Computed values

r²SCAN+D3 gives rock-salt HfN [No. 225] a bulk modulus K of 290 GPa. When it is measured, the bulk modulus is 260 GPa. PBEsol gives tetragonal In [No. 139] a bulk modulus K of 45 GPa. Experimentally, In (I4/mmm) has a bulk modulus of 39.3 GPa (298 K). LDA predicts that ZnCr2O4 [Fd-3m] has a bulk modulus K of 214 GPa. As measured, ZnCr2O4 (Fd-3m) has a bulk modulus of 183.1 GPa (spinel). vdW-DF2 gives tetragonal zircon BiVO4 [I41/amd] a bulk modulus K of 104 GPa. As measured, BiVO4 (C2/c) has a bulk modulus of 150 GPa. vdW-DF2 gives Na3Li(SO4)2·6H2O [R3c] a bulk modulus K of 33 GPa. PBE+D3 gives orthorhombic CrOCl [No. 59] a bulk modulus K of 41 GPa. Experiment gives it a bulk modulus of 29 GPa (orthorhombic FeOCl-type layered ambient phase, single crystal, single-crystal x-ray diffraction in diamond anvil cell). PET-OMAD, Reuss's bound at 300 K, on a structure that the potential relaxed and DFT didn't predicts that CsCl-type CsI [Pm-3m] has a bulk modulus K of 10 GPa. Measurements on it find a bulk modulus of 12.9 GPa (CsCl structure, 298 K, from single-crystal elastic constants). rev-vdW-DF2, Reuss's bound, as under hydrostatic pressure predicts that rhombohedral BiFeO3 [R3c] has a bulk modulus K of 105 GPa. In experiments on it, the bulk modulus is 100 GPa (powder, synchrotron XRD in a diamond anvil cell at room temperature).